Computed values

Calculations on a neutral silicon-on-germanium antisite (site 1 of 2) in rhombohedral Si₂CGe (space group R3m) (supercell size: 32 atoms) with GGA-PBEsol yield a density of states N(E) averaged over approximately EF ± 0.4 eV of 0.206 states/eV per atom.
Calculations on trigonal In₉Ga₃Se₉Te₂S (space group P31m) with DFT-LDA (remark: doubtful: the gap is so narrow that the bands may be crossed or inverted) yield a calculated Eg of 0.14 eV.
With PBE+D4, we obtain for a neutral vacant bismuth site in tetragonal BiCuSeO (space group P4/nmm) (supercell size: 32 atoms) a calculated maximum gap around the Fermi energy of 0.617 eV and a calculated E_LUMO − E_HOMO of 0.000 eV. Experiment gives undoped BiCuSeO (ZrSiCuAs type, P4/nmm) a band gap of 0.82 eV.
With r²SCAN+rVV10, we obtain for the cubic Cr(111) surface (space group Im-3m) (4.1 Å slab) a WF of 4.03 eV. Measurements on Cr (Im-3m) find a work function of 4.6 eV (average value).
With GGA-PBEsol, we obtain for monoclinic GeTiN₂O (space group P2₁) an ω_max(Γ) of the simulation cell of 875.1 cm⁻¹ and an orientationally averaged effective hole mass (harmonic average) of 2.632 m_0.
Calculations on Nb substituting for Sn in Cs2SnBrI5 (space group I4mm) (1 in 4) with PBE0 (remark: doubtful) yield a calculated maximum gap around the Fermi energy of 1.536 eV. Experiment gives Cs2SnBrI5 (alloy, Fm-3m) an optical gap of 1.38 eV (film, UV-vis-NIR absorption edge).
With DFT-LDA, we obtain for the (11-20) surface of InGaN2 (space group P3m1) (10.0 Å film) an ionisation energy of 5.65 eV.
Calculations on the (010) surface of MgZn2O3 (space group Imm2) (14.7 Å film) with r²SCAN yield a calculated Eg of 2.11 eV. Experimentally, MgZn2O3 (alloy, P63mc) has a band gap of 3.99 eV (film, optical transmission).
With r²SCAN+D4, we obtain for the tetragonal LuBa₂Cu₃O₆(101) surface (space group P4/mmm) (7.2 Å slab) (remark: doubtful: it includes the strain energy of another functional's geometry) an E_surf of 1.11 J m-2.
With EAM (force field), we obtain for the trigonal TiW₂(0001) surface (space group P-3m1) (11.0 Å slab) an E_surf of 2.79 J m-2.
With PBE+D3(BJ), we obtain for 1T-HfS₂ a bulk modulus B0 of 39 GPa. In experiments on HfS2 (P-3m1), the bulk modulus is 31.9 GPa.
Calculations on the trigonal SnO₂(0001) surface (space group P3₁21) (8.3 Å slab) with HSE06@PBE yield a conduction band minimum below the vacuum level of 5.38 eV. Experimentally, SnO2 (P42/mnm) has an electron affinity of 4.8 eV.